Calculated properties

At the AM05 level, Hf₂Zr₃TiFeSe₂ (space group Cm, no. 8) shows a density of states N(E) averaged over approximately E_F ± 0.4 eV of 0.800 states/eV per atom.
According to r2SCAN, ErAu4 (space group I4/m) has a density of states N(E) averaged over approximately E_F ± 0.2 eV of 1.018 states/eV per atom, a spin polarisation in the vicinity of the Fermi level of -72.47 % and a largest local spin magnetic moment μ_spin of 2.828 μB.
According to PBEsol, the (110) Ba₂Sr₈Mg surface (space group C2/m, no. 12) (12.1 Å film) has a workfunction of 2.45 eV.
According to PET-MAD-S 1.6 (machine-learned potential), the (10-10) ZrPtSi surface (space group P6₃mc, no. 186) (14.6 Å film) has a surface energy of 2.20 J/m2.
According to r2SCAN, a neutral Pd monovacancy (V(Pd)) in ScPd (space group Pm-3m, no. 221) (32-atom cell) has an average outward relaxation of the first-neighbor shell around the defect of -0.037 Å and a greatest distance moved by any host atom of 0.037 Å.
At the r2SCAN level, Y₄Ga₂O (space group I4/mmm, no. 139) shows a lattice parameter along the a axis of 4.533 Å and a c-axis lattice parameter of 15.72 Å.
According to HISS, the (11-20) surface of InBP2 (space group R3m) (3.6 Å film) has a calculated direct band gap of 1.908 eV.
At the rVV10 level, a 2D sheet of ScPS₄ (space group P-1, no. 2) (1 layer) shows a hole conductivity effective mass (directional harmonic mean) of 1.725 m_0.
According to PBEsol, a Re atom occupying a Ta lattice site (Re(Ta)) in Ba₂BiTaO₆ (space group R-3, no. 148) (1 in 4) (remark: doubtful) has a calculated widest gap in the density of states around E_F of 1.080 eV. Experiment gives Ba2BiTaO6 (R-3) a band gap of 3.2 eV (film, 40 nm, optical absorption).
According to r2SCAN, a Fe atom occupying a Mn lattice site (Fe(Mn)) (next to 12 Ni) in Mn₂CoNi₅ (space group P4/mmm, no. 123) (1 in 8) has a lattice parameter along the a axis of 3.575 Å, a c-axis lattice parameter of 7.032 Å, a mean distance between the dopant and its 12 nearest neighbours of 2.493 Å and a lattice volume change on a per-atom basis of -0.523 %.
At the HSE06 level, a Ca atom occupying a Mg lattice site (Ca(Mg)) in MgHgO₂ (space group R-3m, no. 166) (1 in 13) shows a calculated widest gap in the density of states around E_F of 3.343 eV and a calculated energy of the lowest unoccupied state relative to the highest occupied state of 3.343 eV.
According to PBEsol, FeCuO₃ (space group R-3, no. 148) (remark: not the ground state) has a mean atomic volume of 9.2 A^3/atom.